1. TaV3Rh4 (I4/mmm): PBEsol cell volume per atom 13.8 A^3/atom
2. Mn2AlIn3 (Fmmm): r2SCAN cell volume per atom 21.2 A^3/atom
3. Cu2Ta3 (P-3m1): r2SCAN mass per unit volume 13.41 g/cm3, mean nearest-neighbor separation 2.599 Å, a-axis length 4.258 Å, lattice parameter c 5.284 Å, average distance from the Ta site to its first coordination shell 2.790 Å
4. scheelite-type YVO4 (I41/a), -3% biaxial strain in the (100) plane, other dimensions held: PBEsol lowest zone-centre optic mode frequency (negative when imaginary) 152.2 cm⁻¹, mean clamped-ion dielectric constant 5.248, mean long-wavelength refractive index 2.291; vs measured: unstrained YVO4 (tetragonal, I41/amd): refractive index 2.1 (single crystal, average index)
5. KNaH4N2 (Pm): PBEsol electron effective mass 0.42 m_e
6. NaLi3Be2S4 (Cm): HISS (remark: doubtful: it includes the strain energy of another functional's geometry) energy relative to the composition-weighted average of Na2BeS2 and Li2BeS2 in their Ibam forms 16.59 meV atom⁻¹
7. AlB2-type CrB2 (P6/mmm), +1.5% biaxial strain in the (11-20) plane: vdW-DF2 DOS near EF (about ±0.2 eV) 0.633 states/eV per atom, average vF 2.964 10⁵ m/s, spin polarization P close to the Fermi level 53.53 %, largest on-site spin moment 1.782 μ_B; vs measured: CrB2 (P6/mmm): ordered moment 0.5 μB (for Cr, in a cycloidal order, by neutron scattering, on a very thin sample)
8. AlTlP2 (I-42d): HSE03 cell volume per atom 23.6 A^3/atom
9. Ta2CrMn2Co (C2/m): vdW-DF2 cell volume per atom 13.9 A^3/atom
10. Sc2GeSe4 (C2/m): HSE06 calculated min. direct gap 1.557 eV
11. AlSb (F-43m), -2% biaxial strain in the (111) plane: PBEsol calculated band gap Eg 0.93 eV; vs measured: unstrained AlSb (sphalerite, F-43m): band gap 1.58 eV (300 K, indirect)
12. Ga5AlAs4Bi2 (P3m1): PET-OMAD-S (machine-learned potential) lowest zone-centre optic mode frequency (negative when imaginary) 19.23 cm⁻¹
13. antiperovskite Sr3PbO, -2% biaxial strain in the (110) plane: r2SCAN total energy per atom referenced to zero strain 7.772 meV atom⁻¹, mean in-plane normal stress in the tension-positive convention -2.352 GPa
14. Mg3HgS2Se2 (Pmm2): PBEsol E_form -1.03 eV per atom
15. RbNaZnF6 (P312), on the lattice of RbNaHgF6: PBEsol (remark: doubtful: a missing or small moment may come from starting with too little spin, or none) lowest zone-centre optic mode frequency (negative when imaginary) 47.01 cm⁻¹
16. Rb2ThCl4IBr (Cm), on the lattice of Cs2ThCl4IBr: HSE06 calculated min. direct gap 5.466 eV
17. Li3Hf2ZrSe6 (P-31m): HSE06 isotropic aggregate VP 4.070 km s⁻¹, aggregate shear-wave velocity VS 2.432 km s⁻¹, ΘD (elastic) 296.6 K
18. zinc-blende BeS (F-43m), -2% biaxial strain in the (110) plane: r2SCAN lowest zone-centre optic mode frequency (negative when imaginary) 566.3 cm⁻¹, lattice thermal conductivity at 300 K, averaged over x, y and z 177.5 W/m·K, isotopically pure lattice thermal conductivity κ_pure at 300 K, averaged over x, y and z 194.7 W/m·K
19. InGa4P4Sb (R3m), on the lattice of InGa4As4Sb: HSE06 (remark: doubtful) calculated min. direct gap 0.212 eV
20. ZnO (P63/m): PBEsol E_form -1.38 eV per atom; vs measured: ZnO (hexagonal, P63mc): formation enthalpy -350.5 kJ/mol (298 K)
21. GaSnSb (P-3m1), -1.5% uniaxial strain along [1-100]: MACE-MPA-0 (machine-learned potential) lowest zone-centre optic mode frequency (negative when imaginary) 11.13 cm⁻¹
22. In4NPAs2 (P3m1), -1.5% biaxial strain in the (10-10) plane: HSE06 total energy per atom referenced to zero strain 4.126 meV atom⁻¹, mean in-plane normal stress in the tension-positive convention -1.847 GPa
23. NaTlSeTe (I212121): r2SCAN cell volume per atom 35.5 A^3/atom
24. LiIn2SbTe2 (I-4m2), +0.75% biaxial strain in the (110) plane: PET-OMAD-S (machine-learned potential) (remark: without LO-TO splitting) highest phonon wavenumber at q = 0 (without LO–TO splitting) 323 cm⁻¹